Sn<sub>5</sub>Ge<sub>11</sub> (P3m1), at 1 GPa by r²SCAN → calculated E<sub>g</sub> 0.00 eV
MnI2, sheet, -1% uniaxial strain along a shortest lattice vector by GGA-PBEsol → a-axis length 4.003 Å, unit-cell edge length b 7.061 Å, avg. NN distance r<sub>NN</sub> 2.838 Å, thickness between the outermost atoms 3.271 Å, shortest I–neighbor distance in the first coordination shell 2.838 Å, largest I–ligand distance in the first coordination shell 2.871 Å
wurtzite indium monophosphide (P6<sub>3</sub>mc) by GGA-PBE → density ρ 4.589 g cm⁻³, avg. NN distance r<sub>NN</sub> 2.576 Å, a-axis length 4.203 Å, c lattice constant 6.896 Å, smallest separation between any indium atom and another atom 2.576 Å [experiment: InP (F-43m): density 4.79 g/cm³ (300 K); InP (P63mc): a = 4.142, c = 6.801 Å (nanostructure, X-ray diffraction)]
MoNb<sub>3</sub> (Fm-3m) by r²SCAN → electronic density of states near the Fermi level (within about 0.2 eV) 1.057 states/eV per atom, average Fermi velocity 5.921 10⁵ m/s
Sn<sub>3</sub>Ge<sub>3</sub>Si<sub>2</sub> (P3m1) by r²SCAN → electronic density of states near the Fermi level (within about 0.2 eV) 0.037 states/eV per atom
Sn3SiC2 (P3m1) by GGA-PBEsol → electronic density of states near the Fermi level (within about 0.2 eV) 0.321 states/eV per atom
SnEuBaS<sub>4</sub> (P2<sub>1</sub>/c) by PBE+U → a-axis length 7.976 Å, unit-cell edge length b 9.217 Å, c lattice constant 12.00 Å, β angle of the conventional unit cell 116.4 deg
SnCdTe2 (P4/mmm) by r²SCAN (remark: without LO-TO splitting) → highest Γ-point phonon frequency 99 1/cm
VNaO<sub>2</sub> (C2/m), biaxially strained by +2.4% in the (100) plane, cell otherwise fixed by GGA-PBEsol → electronic density of states near the Fermi level (within about 0.4 eV) 0.601 states/eV per atom, max. atomic spin moment m<sub>s</sub> 1.519 μ_B, E<sub>strain</sub> 10.51 meV atom⁻¹, mean in-plane normal stress in the tension-positive convention 6.943 GPa [experiment: unstrained VNaO2 (C2/m): ordered moment 0.98 μB (powder, for V)]
brownmillerite In<sub>2</sub>Sr<sub>2</sub>O<sub>5</sub> (Ima2), -0.8% uniaxial deformation along [100] by r²SCAN (remark: doubtful) → directionally averaged hole effective mass (harmonic mean) 0.756 mₑ
Sc<sub>5</sub>InYN<sub>7</sub> (Cm), ε<sub>biax</sub> = -1% in the (001) plane by GGA-PBEsol → E<sub>strain</sub> 3.332 meV atom⁻¹, mean in-plane normal stress in the tension-positive convention -4.408 GPa
paraelectric lithium metaniobate, at 6 GPa by GGA-PBEsol → V/N 10.2 Å³ per atom [experiment: LiNbO3 (R-3c) at ambient pressure: volume 10.29 Å³/atom (diffraction)]
CsLiNb2O6 (R32) by GGA-PBEsol → density ρ 5.392 g cm⁻³, avg. NN distance r<sub>NN</sub> 2.171 Å, a-axis length 5.683 Å, c lattice constant 13.93 Å, ⟨d⟩ from the Cs site to its 12 NNs 2.842 Å
Ti<sub>3</sub>Sr<sub>2</sub>BaO<sub>9</sub> (P4/mmm), ε<sub>biax</sub> = -0.8% in the (001) plane by rigid-ion Morse (force field) → V/N 12.2 Å³ per atom
HfZr2SiO8 (Amm2), on the lattice of HfZr2TiO8 by GGA-PBEsol (remark: doubtful) → directionally averaged hole effective mass (harmonic mean) 2.667 mₑ
NbLiTeO<sub>6</sub> (R3) by GGA-PBE → B<sub>0</sub> 109 GPa